crystal  symmetry  theory  average hole effective mass [m0]  experiment
LiNbO3-type SnZnO$_3$  R3c  r2SCAN+rVV10, averaged at 300 K  3.38  -
BaSc2S4  Pnma  r2SCAN, averaged at 300 K, over all directions  0.87  -
B1 CaO  -  r2SCAN, without spin-orbit coupling, averaged at 300 K, over all directions  1.41  -
Nd$_5$As$_2$O$_{10}$Cl  C2/m  r2SCAN+rVV10, averaged at 300 K  4.18  -
zinc-blende GeSi  F-43m  r2SCAN+rVV10, averaged at 300 K  0.25  -
Y6CrGe2S14  P1  r2SCAN+rVV10, without spin-orbit coupling, averaged at 300 K, over all directions  10.43  -
cadmium beryllium selenide (CdBeSe$_2$)  P$\bar{4}$m2  r2SCAN+rVV10, without spin-orbit coupling, averaged at 300 K, over all directions  0.62  -
zinc-blende ZnS  F-43m  r2SCAN, averaged at 300 K, over all directions  0.76  hole mass 0.59 m_e (zincblende, 300 K)
SrZn4O5  P63mc  r2SCAN, averaged at 300 K, over all directions  2.08  -
cubic perovskite TiSrO$_3$  -  r2SCAN+rVV10, averaged at 300 K  1.82  -
Mg$_2$Si$_5$N$_8$  Cc  r2SCAN, averaged at 300 K, over all directions  2.67  -
thulium phosphide (TmP$_5$)  P2$_1$/m  r2SCAN+rVV10, without spin-orbit coupling, averaged at 300 K, over all directions  0.72  -
delafossite AlCuO$_2$  R$\bar{3}$m  r2SCAN+rVV10, averaged at 300 K  2.34  hole mass 0.9 m_e (delafossite 3R, single crystal, in the basal plane, 300 K, ARPES)
SnZn$_2$GeN$_4$  Pmn2$_1$  r2SCAN, averaged at 300 K, over all directions  0.89  -
SrMg2N2  P-3m1  r2SCAN, averaged at 300 K, over all directions  1.28  -
Ag2InGaO4  P-3m1  r2SCAN, averaged at 300 K, over all directions  1.89  -